Simulation summary

| Crystal | Space group | System | Theory | Remark | Result | measured |
|---|---|---|---|---|---|---|
| TiPtIn | P-62m | - | r2SCAN meta-GGA | - | net magnetic moment μ 0.2 μ_B/atom | - |
| ScCu2O4 | C2/c, #15 | substitutional La on the Sc site, substituted fraction x = 1/4 | r2SCAN+D3(BJ)-ATM | - | cell spin magnetic moment 3.996 Bohr magnetons | - |
| TaSn3S4Se4 | Pm, #6 | freestanding sheet, 1 ML | r2SCAN+D3(BJ) | - | computed band gap 0.0 eV | - |
| Cu7Zn | Fm-3m, #225 | neutral Zn-on-Cu antisite (next to 10 Cu and 2 Zn), 32-atom host supercell, Cu-rich regime | DFT (PBEsol) | - | formation enthalpy 0.1 eV | - |
| A15 Ta3Au | - | substitutional Pd on the Ta site, substituted fraction x = 1/24 | r2SCAN meta-GGA | - | lattice parameter a 5.200 Å; average nearest-neighbor distance at the 14-coordinate dopant site 3.015 Å; ΔV/V (per-atom volumes) -0.630 % | - |
| PtPd3Au2 | P4/mmm, #123 | - | MACE-MPA-0 (machine-learned potential) | - | softest optical mode frequency at q = 0 (negative if unstable) 54.30 cm^-1 | - |
| TlCrC2O6 | R-3, #148 | - | r2SCAN meta-GGA | - | lattice parameter a 4.775 Å; c 19.28 Å | - |
| Na2ScO6I | R-3 | - | HSE06 hybrid DFT | - | E_form -1.7 eV/atom | - |
| YZrB4 | P6/mmm, #191 | - | r2SCAN meta-GGA | - | E_form -0.9 eV/atom | - |
| BiSb3Te6 | P2_1/m, #11 | - | HSE06 hybrid DFT | - | computed band gap 0.5 eV | BiSb3Te6 (alloy, R-3m): band gap = 0.17 eV (FTIR absorption edge) |
| Sr2Zn4GaSn3 | P-4m2, #115 | substitutional Sb on the Sn site (4-fold site), substituted fraction x = 1/12 | HSE12 | - | density of states within about 0.4 eV of the Fermi energy 0.178 states/eV per atom | - |
| YGe2TaO8 | I-4m2, #119 | - | DFT (PBEsol) | - | ε_∞ (isotropic average) 4.517; direction-averaged n(0) 2.125; Δn (n_e − n_o) 0.144 | - |
| Hf6C5O | C2/m | (010) surface, 14.6 Å film | HSEsol | doubtful: it includes the strain energy of another functional's geometry | surface energy 4.7 J m⁻² | - |
| Y3NiAlS7 | P6_3, #173 | substitutional As on the S site (site 3 of 3), substituted fraction x = 1/14 | HSE06 hybrid DFT | doubtful | computed width of the largest electronic gap close to E_F 1.289 eV | - |
| Mg2Zn4S5Se | P1, #1 | - | HSE06 hybrid DFT | - | mean separation ⟨d⟩ between magnesium and its 4 closest neighbors 2.459 Å | - |
| PtPd3Ga4 | R3, #146 | substitutional Au on the Pd site, substituted fraction x = 1/12 | DFT (PBEsol) | - | density of states within about 0.4 eV of the Fermi energy 0.197 states/eV per atom | - |
| Ni5GeAs2 | Immm, #71 | (001)-oriented surface, thickness t = 11.2 Å | PBEsol+DMFT | - | largest long-lived d-shell local moment in the paramagnetic state 0.072 Bohr magnetons; maximum instantaneous local moment of a d shell 1.003 Bohr magnetons; m*/m_band 1.365 | - |
| Pt3Ag5 | P4/mmm, #123 | - | DFT-LDA | doubtful | density of states within about 0.4 eV of the Fermi energy 0.743 states/eV per atom | - |
| Ga2PAs | Pmc21 | neutral P vacancy (site 1 of 2), 32-atom cell, from the pure elements | DFT-LDA | doubtful: it includes the strain energy of another functional's geometry | formation enthalpy 3.2 eV | - |
| Yb4Bi3 | I-43d, #220 | neutral Yb-on-Bi antisite, 28-atom host supercell, Yb-rich regime | HSE06 hybrid DFT | doubtful: it includes the strain energy of another functional's geometry | formation enthalpy -0.1 eV | - |
| Ti5Ge3O | P6_3/mcm, #193 | neutral Ge vacancy defect, relative to the pure elements, supercell of 36 atoms | MACE-MPA-0 (machine-learned potential) | - | formation enthalpy 3.1 eV | - |
| GaB4As5 | Imm2 | (100) surface, 5.2 Å film | WC | - | computed band gap 0.0 eV | - |
| HfVGe | P4/nmm, #129 | (100)-oriented surface, thickness t = 11.0 Å | DFT (PBEsol) | - | vacuum work function 4.2 eV | - |
| D022 niobium trialuminide | - | (100)-oriented surface, thickness t = 9.6 Å | rev-vdW-DF2 | - | vacuum work function 4.6 eV | - |